MgSnSeTe (space group P6_3mc) was studied in RS-DDH, where its computed band-gap energy equals 1.3 eV.

Ba2MnTeO6 (space group Fm-3m) (-0.75% biaxial strain in the (001) plane) was studied in DFT-PBEsol (remark: not the ground state), where its net magnetization equals 0.5 μ_B/atom.

Within DFT-r2SCAN, A15 IrTi3 is found to have an E_form of -0.6 eV/atom.

VTe2 (space group R3m) (on the lattice of TaTe2) was studied in DFT (LDA), where its mean density of states in a window of roughly ±0.2 eV centred on E_F equals 0.579 states/eV per atom, its mean carrier speed at the Fermi energy equals 1.988 10⁵ m/s, its spin polarization near E_F equals -49.06 % and its largest atomic spin magnetic moment equals 0.813 μ_B.

Within DFT-r2SCAN, CuPt3 (space group I4/mmm) is found to have a ρ of 18.63 g/cm^3, a nearest-neighbor distance averaged over all atoms of 2.733 Å, a unit cell dimension a of 3.870 Å, a c-axis lattice parameter of 7.723 Å and a mean bond length between the Pt site and its 12 nearest neighbours of 2.734 Å.

CdHgZn2Se4 (space group P3m1) (+6.75% shear strain between [11-20] and [1-100]) was studied in DFT-PBEsol (remark: doubtful: the gap is so narrow that the bands may be crossed or inverted), where its computed minimum direct band gap equals 0.050 eV.

Within r2SCAN+rVV10, CdPb6Te7 (space group I4/mmm) is found to have an electron band mass of 0.18 m_e.

CdCu2SiSSe3 (space group Cm) (-0.8% [100] uniaxial strain) was studied in PBE0, where its computed band-gap energy equals 2.4 eV.

AlB2-type ScB2 (+0.8% (0001) biaxial strain) was studied in PET-OMat-S (machine-learned potential), where its mean atomic volume equals 10 Å³ per atom. In the lab, unstrained ScB2 (P6/mmm) shows a volume of 10.08 Å³/atom (diffraction).

Cu2SrGeSi (space group I4mm) (at the lattice parameters of SrAg2GeSi) was studied in DFT-r2SCAN, where its c-axis resistivity scaling figure of merit (ρ_0λ) equals 11.37 10⁻¹⁶ Ω m².

In2AuIrMg4 (space group P-6m2) was studied in MACE-MPA-0 (machine-learned potential), where its E_form equals -0.3 eV/atom.

TaTi2YO8 (space group I-4m2) was studied in DFT (LDA), where its computed band-gap energy equals 2.7 eV.

Within optB88-vdW, Al5ScN6 (space group P3m1) (-1.5% (0001) biaxial strain) is found to have a computed minimum direct band gap of 2.944 eV.

otavite (CdCO3) (space group R-3c) (at 4.5 GPa) was studied in M08-HX, where its computed band-gap energy equals 8.3 eV.

CuHfSi2 (space group P4/nmm) (under biaxial strain of +2.4% in the (001) plane, other dimensions fixed) was studied in r2SCAN+SOC, where its mean density of states in a window of roughly ±0.2 eV centred on E_F equals 0.394 states/eV per atom, its strain energy E_s equals 17.76 meV/atom and its mean biaxial stress (tension positive) equals 7.375 GPa.

TlCs4I4Cl (space group I4) (+0.8% [100] uniaxial strain) was studied in DFT-PBEsol, where its frequency of the lowest Γ-point optical mode (negative values denote imaginary frequencies) equals 23.04 cm-1.